{"formula": "Sn3Nb2SSe9", "sg": "No. 156", "xc": "rev-vdW-DF2", "enthalpy of formation [eV atom⁻¹]": -0.5}
{"formula": "modified-fluorite ruthenium oxide", "xc": "SCAN+rVV10", "average volume per atom [A^3/atom]": 9, "experimental value": "RuO2 (P42/mnm): volume 10.45 Å³/atom (diffraction)"}
{"formula": "Rb4AgH5", "sg": "No. 166", "xc": "PBEsol+D3", "remark": "doubtful: it includes the strain energy of another functional's geometry", "enthalpy of formation [eV atom⁻¹]": -0.1}
{"formula": "NaLiBeGeSe4", "sg": "I-4", "case": "+0.5% uniaxial strain along [001]", "xc": "PBEsol", "hole effective mass mh* harmonically averaged over directions [m_e]": 0.643, "strain energy [meV atom⁻¹]": 0.019, "σ_uniaxial (tensile > 0) [GPa]": 0.064}
{"formula": "Zn7Cu", "sg": "No. 69", "case": "(010) in-plane biaxial strain of -3%", "xc": "HSE06", "average volume per atom [A^3/atom]": 14}
{"formula": "Cu3AuAg2Zn8", "sg": "Pm", "xc": "OFR2", "remark": "doubtful: the cell's symmetry or starting geometry may have kept it from a lower structure", "average DOS within approximately ±0.4 eV of the Fermi level [states/eV per atom]": 0.247}
{"formula": "Co2Pt", "sg": "No. 164", "case": "+2% (0001) biaxial strain, out-of-plane dimension fixed", "xc": "PBEsol+SOC", "magnetization M [μ_B/atom]": 1.2}
{"formula": "CaSrSTe", "sg": "R3m", "xc": "r2SCAN+rVV10", "enthalpy of formation [eV atom⁻¹]": -2.2}
{"formula": "AgSmO2", "sg": "R-3m", "xc": "HSE06", "maximum local spin moment [μ_B]": 5.013}
{"formula": "Cd3Mg2Se4Te", "sg": "Imm2", "xc": "LDA", "average volume per atom [A^3/atom]": 28}
{"formula": "Sc3GaAl3N7", "sg": "No. 160", "xc": "rSCAN", "hole effective mass mh* harmonically averaged over directions [m_e]": 0.663}
{"formula": "MnFePd2Ni4", "sg": "No. 123", "xc": "PET-OMat-S (machine-learned potential)", "bulk modulus [GPa]": 168}